cubic ordered PdAl$_{0.75}$In$_{1.25}$ [P$\bar{4}$3m] was studied in TPSS (remark: doubtful: it includes the strain energy of another functional's geometry), where its energy of mixing from PdAl2 and PdIn2 in the Fm-3m structure equals 57.07 meV/atom.
Within HISS, Pd2Si [P4/nmm] is found to have a volume of 14.4 Å³ per atom. When Pd2Si (P-62m) is measured, the volume is 13.94 Å³/atom (diffraction).
Within TM, trigonal dimolybdenum nitride [P$\bar{3}$1m] (same cell size and shape as Ta$_2$N) is found to have a calculated band gap of 0.00 eV. In experiments on unstrained Mo2N (phase not stated), the band gap is 0 eV (a metal, no gap).
Within DFT-HSE06, cubic Co$_3$Ni [Pm$\bar{3}$m] is found to have a net moment of 1.55 μB per atom.